First-principles data

Calculations on zinc-blende AlP (F-43m) (+1.6% biaxial strain in the (001) plane) with PBE+D3(BJ) (remark: without LO-TO splitting) yield a highest-frequency Γ mode without LO–TO splitting of 440 cm⁻¹. In experiments on unstrained AlP (zincblende, F-43m), the zone-centre TO phonon is 439.4 cm⁻¹ (single crystal).
With r2SCAN, we obtain for hexagonal NiS (under biaxial strain of -1.2% in the (0001) plane) (remark: without LO-TO splitting) a highest-frequency Γ mode without LO–TO splitting of 297 cm⁻¹. In experiments on unstrained NiS (R3m), the highest zone-centre phonon is 370 cm⁻¹ (Raman).
Calculations on ZrGeO4 (#65) with MACE-MPA-0 (machine-learned potential) (remark: without LO-TO splitting) yield a highest-frequency Γ mode without LO–TO splitting of 742 cm⁻¹. Measurements on ZrGeO4 (I41/a) find a highest zone-centre phonon of 802 cm⁻¹ (powder, Raman spectroscopy).
With r2SCAN, we obtain for BaZrO2Se (#123) (at a pressure of 10 GPa) (remark: without LO-TO splitting) a highest-frequency Γ mode without LO–TO splitting of 394 cm⁻¹.